First-principles data

| formula | space group | case | experimental value | theory | remark | result |
|---|---|---|---|---|---|---|
| KHTe | P1, no. 1 | selenium replacing tellurium (3-fold site), 16.7% Se | - | HSE06 | - | calculated width of the largest electronic gap close to E$_F$ 1.047 eV; calculated gap between the highest occupied and lowest unoccupied levels 1.047 eV |
| MgSnC$_2$O$_6$ | R-3, no. 148 | neutral oxygen vacancy, 40-atom cell | - | r2SCAN | - | calculated width of the largest electronic gap close to E$_F$ 3.037 eV; calculated gap between the highest occupied and lowest unoccupied levels 3.037 eV |
| BaCu$_3$InS$_4$ | Ama2, no. 40 | - | band gap 2.02 eV (UV-vis diffuse reflectance) | r2SCAN | - | calculated width of the largest electronic gap close to E$_F$ 1.153 eV; calculated gap between the highest occupied and lowest unoccupied levels 1.153 eV |
| beta-PbO | Pbcm | Re substituting for Pb, 1 in 16 | undoped PbO (β-PbO massicot, orthorhombic, Pbcm): band gap 2.7 eV | PBEsol | doubtful: the moment doesn't fit the electron count, so bands are partly filled on this k-mesh | calculated width of the largest electronic gap close to E$_F$ 0.807 eV; calculated gap between the highest occupied and lowest unoccupied levels 0.000 eV |
| TlBC$_4$N$_4$ (thallium tetracyanoborate) | C2/c, no. 15 | - | - | DD-RSH-CAM | - | calculated width of the largest electronic gap close to E$_F$ 8.015 eV; calculated gap between the highest occupied and lowest unoccupied levels 8.015 eV |
| gurimite (barium orthovanadate) | - | - | band gap 3.8 eV (powder, diffuse reflectance) | PBEsol+U | - | calculated width of the largest electronic gap close to E$_F$ 3.911 eV; calculated gap between the highest occupied and lowest unoccupied levels 3.911 eV |
| ordered In$_{0.5}$Al$_{0.5}$P$_{0.75}$As$_{0.25}$ | P3m1, no. 156 | tin replacing aluminum (next to 1 As and 3 P), 1 in 8 | - | r2SCAN+D3(BJ) | doubtful: the moment doesn't fit the electron count, so bands are partly filled on this k-mesh | calculated width of the largest electronic gap close to E$_F$ 0.516 eV; calculated gap between the highest occupied and lowest unoccupied levels 0.000 eV |
| Mg$_2$SiO$_4$ (magnesium orthosilicate) | Fd-3m, no. 227 | gold replacing silicon, 1 in 8 | undoped Mg2SiO4 (forsterite, Pnma): band gap 8.8 eV (298 K, approximate value) | OFR2 | - | calculated width of the largest electronic gap close to E$_F$ 3.342 eV; calculated gap between the highest occupied and lowest unoccupied levels 0.781 eV |
| Ag$_2$ZnSnS$_4$ (silver zinc tin sulfide) | I-4, no. 82 | lead replacing tin, 1 in 4 | - | HSE06 | doubtful | calculated width of the largest electronic gap close to E$_F$ 1.177 eV |
| AgBiW$_2$O$_8$ (silver bismuth tungstate) | C2/m, no. 12 | neutral tungsten vacancy (4-fold site), 24-atom cell | - | mBEEF | - | calculated width of the largest electronic gap close to E$_F$ 1.233 eV; calculated gap between the highest occupied and lowest unoccupied levels 0.378 eV |
| ilmenite lithium niobate | - | - | LiNbO3 (R3c): optical gap 3.8 eV (optical absorption) | HSE06 | - | calculated width of the largest electronic gap close to E$_F$ 5.623 eV; calculated gap between the highest occupied and lowest unoccupied levels 5.623 eV |
| double perovskite Ca$_2$OsInO$_6$ | - | - | - | HISS | not the ground state | calculated width of the largest electronic gap close to E$_F$ 3.075 eV; calculated gap between the highest occupied and lowest unoccupied levels 3.075 eV; maximum spin magnetic moment on a single atom 1.782 μB |